DFT results

When Sn2Ge2SSe7 (No. 8) is calculated with revPBE+D3(BJ) (remark: doubtful: it includes the strain energy of another functional's geometry), the enthalpy of formation is -0.3 eV per atom. When RhAl5 (Amm2) (+3% uniaxial strain along [010], other dimensions held) is calculated with PW91, the D(E) averaged from about 0.2 eV below to about 0.2 eV above EF is 0.396 states/eV per atom. We ran PET-OMat-S (machine-learned potential) on Bi2CuAgNi4 (No. 6) (remark: doubtful: it relaxed to a cell whose proportions differ from the given one's by over 8%) and found that its bulk modulus is 86 GPa. We ran PBEsol on Ca3SbN (No. 221) (uniaxial [110] strain of -2%) and found that its computed E_gap is 0.2 eV. We ran PET-OMat-S (machine-learned potential) on AuInNa6S4 (No. 148) and found that its elastic tensor component C44 is 6.20 GPa. When GaIn2Te2Se (No. 156) (biaxial ε∥ = -1.5%, (0001) plane) is calculated with PBEsol, the D(E) averaged from about 0.2 eV below to about 0.2 eV above EF is 0.395 states/eV per atom and the average in-plane stress (σxx + σyy)/2 (tensile > 0) is -0.926 GPa. When CoIrMo2 (No. 156) (biaxial ε∥ = +0.5%, (0001) plane) is calculated with PBEsol, the atomic volume is 14 Å³ per atom. We ran PET-OMAD-S (machine-learned potential) on InAuSe2 (No. 140) and found that its enthalpy of formation is 0.1 eV per atom. When CoTiLa2S6 (No. 225) is calculated with PBEsol, the atomic volume is 19 Å³ per atom. We ran LDA on a 2D form of Cr3Se4 and found that its magnetic moment per atom is 1.4 μB/atom. When MoW3S8 (No. 187) (under +3.6% shear between [0001] and [11-20]) is calculated with HSE06@PBE, the computed Eg^dir is 2.052 eV. As measured, Mo0.25W0.75S2 (alloy, P63/mmc) has an optical gap of 1.9 eV (1 layer, reflectance contrast at room temperature). When AsSbSeTe2 (R3m) is calculated with MACE-MPA-0+D3(BJ) (machine-learned potential) (remark: without LO-TO splitting), the highest-frequency Γ mode without LO–TO splitting is 196 cm-1. We ran optB88-vdW on WSSe (P-3m1) and found that its atomic volume is 20 Å³ per atom. We ran PBE on L12 Fe3Ge and found that its D(E) averaged from about 0.2 eV below to about 0.2 eV above EF is 0.703 states/eV per atom, its mean magnitude of the group velocity on the Fermi surface is 2.448 10⁵ m/s, its DOS spin polarization near EF is -61.36 % and its largest local spin magnetic moment μ_spin is 2.167 μB. As measured, it has an ordered moment of 2.2 μB (for Fe, by magnetisation measurements). We ran PBE+D3(BJ) on Ga2NP (No. 187) and found that its enthalpy of formation is 0.4 eV per atom. We ran WC on PbSnSi2O8 (No. 44) and found that its computed E_gap is 1.0 eV. We ran PBE0@PBE on Y2O3 (No. 11) (ε_biax = +1.5% in the (010) plane, all other strains zero) and found that its computed Eg^dir is 5.336 eV. Measurements on unstrained Y2O3 (bixbyite, Ia-3) find a band gap of 5.5 eV. We ran LDA on PbGePAs (R3m) and found that its computed Eg^dir is 0.327 eV. When FeSr2Ge2O7 (No. 113) is calculated with r2SCAN, the computed k-mesh bandgap (can be wider than the actual bandgap, values under 0.1 eV given as 0) is 0.32 eV. We ran MACE-MPA-0+D3(BJ) (machine-learned potential) on Zn3Cd5Se8 (No. 8) and found that its lowest optical phonon frequency at Γ (imaginary shown as negative) is 24.74 cm-1. We ran r2SCAN on Ga3AlP4 (No. 215) (biaxial ε∥ = +2.4%, (001) plane) and found that its reciprocal of the direction-averaged inverse hole effective mass is 0.250 m₀, its strain-induced change in total energy is 10.27 meV atom⁻¹ and its average in-plane stress (σxx + σyy)/2 (tensile > 0) is 3.262 GPa. When ZB InP (biaxial ε∥ = +2%, (001) plane) is calculated with PBE+D3(BJ), the lowest optical phonon frequency at Γ (imaginary shown as negative) is 288.0 cm-1. When YKS2 (No. 166) (uniaxial [1-100] strain of -1.5%) is calculated with PBE, the strain-induced change in total energy is 1.473 meV atom⁻¹ and the uniaxial stress σ (positive in tension) is -1.154 GPa. We ran PBE on ZrHfSi2O8 (No. 21) (in the unit cell of HfZrTi2O8) (remark: doubtful) and found that its reciprocal of the direction-averaged inverse hole effective mass is 6.748 m₀. When Cd2AgRh (No. 225) (in the unit cell of AuAgCd2) is calculated with PBE (remark: without LO-TO splitting), the highest-frequency Γ mode without LO–TO splitting is 125 cm-1. We ran r2SCAN on Sn3SeTe2 (No. 12) (uniaxial [010] strain of -0.8%) and found that its strain-induced change in total energy is 0.360 meV atom⁻¹ and its uniaxial stress σ (positive in tension) is -0.444 GPa. When CoTi5Sb2 (No. 140) is calculated with PET-OMAD-S (machine-learned potential), the atomic volume is 17 Å³ per atom. We ran rSCAN on calcite-type FeBO3 (R-3c) (spins ferromagnetic) and found that its largest local spin magnetic moment μ_spin is 4.208 μB. In experiments on FeBO3 (R-3c), the ordered moment is 4.7 μB (for Fe, 77 K). We ran r2SCAN on L10 FeNi and found that its D(E) averaged from about 0.2 eV below to about 0.2 eV above EF is 0.620 states/eV per atom, its mean magnitude of the group velocity on the Fermi surface is 4.945 10⁵ m/s, its DOS spin polarization near EF is -52.24 % and its largest local spin magnetic moment μ_spin is 2.937 μB. Experimentally, FeNi (alloy, Fm-3m) has an ordered moment of 2.6 μB (for Fe, neutron diffuse scattering). When ScB5N6 (R32) (at 1 GPa) is calculated with PBE+D3(BJ), the reciprocal of the direction-averaged inverse hole effective mass is 2.656 m₀. When TaAlSr2O6 (No. 123) (external pressure of 2 GPa) is calculated with MACE-MPA-0 (machine-learned potential), the atomic volume is 12 Å³ per atom. When nordenskiöldine (CaB2SnO6) (external pressure of 3 GPa) is calculated with PBEsol (remark: without LO-TO splitting), the highest-frequency Γ mode without LO–TO splitting is 1237 cm-1.